DFT results

| crystal | symmetry | case | theory | remark | result | lab value |
|---|---|---|---|---|---|---|
| LiVPtZn | F-43m | - | HSE06 | - | Voigt-Reuss-Hill Poisson ratio ν_VRH 0.300; longitudinal sound velocity vl (polycrystalline) 5.025 km s⁻¹; transverse acoustic velocity vT in polycrystalline form 2.687 km s⁻¹; elastic Debye temperature θD 377.4 K | - |
| KBaP | F-43m | - | SOGGA | - | Voigt-Reuss-Hill Poisson ratio ν_VRH 0.300; longitudinal sound velocity vl (polycrystalline) 3.643 km s⁻¹; transverse acoustic velocity vT in polycrystalline form 1.947 km s⁻¹; elastic Debye temperature θD 197.3 K | - |
| K2HfPoO6 | Fm-3m | - | r2SCAN | - | Voigt-Reuss-Hill Poisson ratio ν_VRH 0.221; longitudinal sound velocity vl (polycrystalline) 6.582 km s⁻¹; transverse acoustic velocity vT in polycrystalline form 3.938 km s⁻¹; elastic Debye temperature θD 541.5 K | - |
| Cr7Sn | Pm-3 | - | LDA | - | Voigt-Reuss-Hill Poisson ratio ν_VRH 0.300; longitudinal sound velocity vl (polycrystalline) 6.422 km s⁻¹; transverse acoustic velocity vT in polycrystalline form 3.435 km s⁻¹; elastic Debye temperature θD 497.4 K | - |
| TaB12 | Fm-3m | - | PBEsol | - | Voigt-Reuss-Hill Poisson ratio ν_VRH 0.214; longitudinal sound velocity vl (polycrystalline) 9.586 km s⁻¹; transverse acoustic velocity vT in polycrystalline form 5.779 km s⁻¹; elastic Debye temperature θD 972.1 K | - |
| Ni6BBi2 | Fm-3m | - | PBEsol | - | Voigt-Reuss-Hill Poisson ratio ν_VRH 0.419; longitudinal sound velocity vl (polycrystalline) 4.142 km s⁻¹; transverse acoustic velocity vT in polycrystalline form 1.546 km s⁻¹; elastic Debye temperature θD 223.4 K | - |
| NaSrGeNbO6 | F-43m | - | BEEF-vdW | - | Voigt-Reuss-Hill Poisson ratio ν_VRH 0.240; longitudinal sound velocity vl (polycrystalline) 7.757 km s⁻¹; transverse acoustic velocity vT in polycrystalline form 4.535 km s⁻¹; elastic Debye temperature θD 655.6 K | - |
| HfMnIrSn | F-43m | - | PBEsol | - | Voigt-Reuss-Hill Poisson ratio ν_VRH 0.291; longitudinal sound velocity vl (polycrystalline) 4.949 km s⁻¹; transverse acoustic velocity vT in polycrystalline form 2.687 km s⁻¹; elastic Debye temperature θD 356.1 K | - |
| ZnTiCl6 | Fm-3m | - | PBEsol | - | Voigt-Reuss-Hill Poisson ratio ν_VRH 0.318; longitudinal sound velocity vl (polycrystalline) 5.378 km s⁻¹; transverse acoustic velocity vT in polycrystalline form 2.778 km s⁻¹; elastic Debye temperature θD 309.6 K | - |
| magnesium hexafluorotitanate | R-3 | - | PBEsol | - | Voigt-Reuss-Hill Poisson ratio ν_VRH -0.006; longitudinal sound velocity vl (polycrystalline) 4.645 km s⁻¹; transverse acoustic velocity vT in polycrystalline form 3.295 km s⁻¹; elastic Debye temperature θD 438.3 K | - |
| MoMnIrGe | F-43m | - | PBEsol | doubtful | Voigt-Reuss-Hill Poisson ratio ν_VRH 0.322; longitudinal sound velocity vl (polycrystalline) 5.495 km s⁻¹; transverse acoustic velocity vT in polycrystalline form 2.814 km s⁻¹; elastic Debye temperature θD 392.6 K | - |
| Ta2MoOs | Fm-3m | at the lattice parameters of Ta2MoFe | r2SCAN | - | Voigt-Reuss-Hill Poisson ratio ν_VRH 0.291; longitudinal sound velocity vl (polycrystalline) 5.764 km s⁻¹; transverse acoustic velocity vT in polycrystalline form 3.130 km s⁻¹; elastic Debye temperature θD 418.2 K | - |
| double perovskite barium zinc tungstate | - | - | PBEsol | - | Voigt-Reuss-Hill Poisson ratio ν_VRH 0.309; longitudinal sound velocity vl (polycrystalline) 5.401 km s⁻¹; transverse acoustic velocity vT in polycrystalline form 2.839 km s⁻¹; elastic Debye temperature θD 399.6 K | - |
| Ti3ZrO | Pm-3m | - | LDA | - | Voigt-Reuss-Hill Poisson ratio ν_VRH 0.315; longitudinal sound velocity vl (polycrystalline) 6.598 km s⁻¹; transverse acoustic velocity vT in polycrystalline form 3.431 km s⁻¹; elastic Debye temperature θD 470.8 K | - |
| InSbS2 | P4/mmm | - | PBEsol | doubtful | Voigt-Reuss-Hill Poisson ratio ν_VRH 0.376; transverse acoustic velocity vT in polycrystalline form 1.812 km s⁻¹; elastic Debye temperature θD 215.4 K | - |
| Ba6SnO8 | Fm-3m | - | N12 | - | Voigt-Reuss-Hill Poisson ratio ν_VRH 0.292; longitudinal sound velocity vl (polycrystalline) 4.687 km s⁻¹; transverse acoustic velocity vT in polycrystalline form 2.540 km s⁻¹; elastic Debye temperature θD 308.7 K | - |
| TaIr2 | Fd-3m | - | PBEsol | - | Voigt-Reuss-Hill Poisson ratio ν_VRH 0.310; longitudinal sound velocity vl (polycrystalline) 5.075 km s⁻¹; transverse acoustic velocity vT in polycrystalline form 2.664 km s⁻¹; elastic Debye temperature θD 354.3 K | - |
| Mn3PtN | P-4m2 | - | LDA | - | Voigt-Reuss-Hill Poisson ratio ν_VRH 0.222; longitudinal sound velocity vl (polycrystalline) 5.461 km s⁻¹; transverse acoustic velocity vT in polycrystalline form 3.265 km s⁻¹; elastic Debye temperature θD 490.0 K | - |
| Ti7AlN2 | Fm-3m | - | BEEF-vdW | - | Voigt-Reuss-Hill Poisson ratio ν_VRH 0.301; longitudinal sound velocity vl (polycrystalline) 7.562 km s⁻¹; transverse acoustic velocity vT in polycrystalline form 4.031 km s⁻¹; elastic Debye temperature θD 552.2 K | - |
| cubic BZO | Pm-3m | - | r2SCAN | - | Voigt-Reuss-Hill Poisson ratio ν_VRH 0.244; longitudinal sound velocity vl (polycrystalline) 6.953 km s⁻¹; transverse acoustic velocity vT in polycrystalline form 4.045 km s⁻¹; elastic Debye temperature θD 543.1 K | Poisson's ratio = 0.237 (polycrystal, 96% dense, 298 K), Debye temperature = 544 K (from elastic constants, ultrasonic pulse echo) |
| SrPd5 | F-43m | - | PBEsol | - | Voigt-Reuss-Hill Poisson ratio ν_VRH 0.354; longitudinal sound velocity vl (polycrystalline) 4.330 km s⁻¹; transverse acoustic velocity vT in polycrystalline form 2.060 km s⁻¹; elastic Debye temperature θD 265.9 K | - |
| cesium hexabromoplatinate | Fm-3m | at the lattice parameters of Cs2NpBr6 | PBEsol | - | Voigt-Reuss-Hill Poisson ratio ν_VRH 0.194; longitudinal sound velocity vl (polycrystalline) 1.488 km s⁻¹; transverse acoustic velocity vT in polycrystalline form 0.917 km s⁻¹; elastic Debye temperature θD 90.55 K | - |
| L12 AgCu3 | Pm-3m | - | r2SCAN | - | Voigt-Reuss-Hill Poisson ratio ν_VRH 0.352; longitudinal sound velocity vl (polycrystalline) 4.627 km s⁻¹; transverse acoustic velocity vT in polycrystalline form 2.208 km s⁻¹; elastic Debye temperature θD 314.0 K | - |
| ZnNi3S4 | P-43m | - | PBEsol | - | Voigt-Reuss-Hill Poisson ratio ν_VRH 0.299; longitudinal sound velocity vl (polycrystalline) 4.175 km s⁻¹; transverse acoustic velocity vT in polycrystalline form 2.236 km s⁻¹; elastic Debye temperature θD 296.5 K | - |
| Sn3CdS4 | Pm-3m | - | PBEsol | - | Voigt-Reuss-Hill Poisson ratio ν_VRH 0.309; longitudinal sound velocity vl (polycrystalline) 4.326 km s⁻¹; transverse acoustic velocity vT in polycrystalline form 2.273 km s⁻¹; elastic Debye temperature θD 267.5 K | - |
| Rb3NiH6 | Fm-3m | - | N12 | - | Voigt-Reuss-Hill Poisson ratio ν_VRH 0.288; longitudinal sound velocity vl (polycrystalline) 3.145 km s⁻¹; transverse acoustic velocity vT in polycrystalline form 1.716 km s⁻¹; elastic Debye temperature θD 225.4 K | - |
| Sr2ZrTaO6 | Fm-3m | - | r2SCAN | - | Voigt-Reuss-Hill Poisson ratio ν_VRH 0.294; longitudinal sound velocity vl (polycrystalline) 6.702 km s⁻¹; transverse acoustic velocity vT in polycrystalline form 3.619 km s⁻¹; elastic Debye temperature θD 502.9 K | - |
| Cu7Sn | Fm-3m | - | vdW-DF2 | - | Voigt-Reuss-Hill Poisson ratio ν_VRH 0.376; longitudinal sound velocity vl (polycrystalline) 4.189 km s⁻¹; transverse acoustic velocity vT in polycrystalline form 1.866 km s⁻¹; elastic Debye temperature θD 257.6 K | - |
| CdNi2 | Pnma | - | PBEsol | - | Voigt-Reuss-Hill Poisson ratio ν_VRH 0.339; longitudinal sound velocity vl (polycrystalline) 4.892 km s⁻¹; transverse acoustic velocity vT in polycrystalline form 2.413 km s⁻¹; elastic Debye temperature θD 342.9 K | - |
| Ba4AsS3 | Pm-3m | - | PBEsol | - | Voigt-Reuss-Hill Poisson ratio ν_VRH 0.291; longitudinal sound velocity vl (polycrystalline) 3.932 km s⁻¹; transverse acoustic velocity vT in polycrystalline form 2.134 km s⁻¹; elastic Debye temperature θD 221.9 K | - |
| CaB6 | Pm-3m | - | HSE06 | - | Voigt-Reuss-Hill Poisson ratio ν_VRH 0.254; longitudinal sound velocity vl (polycrystalline) 10.62 km s⁻¹; transverse acoustic velocity vT in polycrystalline form 6.095 km s⁻¹; elastic Debye temperature θD 932.5 K | Debye temperature = 1085 K |
| rocksalt strontia | Fm-3m | - | rev-vdW-DF2 | - | Voigt-Reuss-Hill Poisson ratio ν_VRH 0.225; longitudinal sound velocity vl (polycrystalline) 5.850 km s⁻¹; transverse acoustic velocity vT in polycrystalline form 3.486 km s⁻¹; elastic Debye temperature θD 442.2 K | Poisson's ratio = 0.212 (300 K, Hill average of single-crystal elastic constants), longitudinal speed of sound = 5.761 km/s (240 K, Hill average of single-crystal elastic constants), transverse speed of sound = 3.423 km/s (rock salt, single crystal, 298 K, Hill average from single-crystal constants, ultrasonic pulse), Debye temperature = 446 K (rock salt, calorimetric, from very high temperature heat capacity) |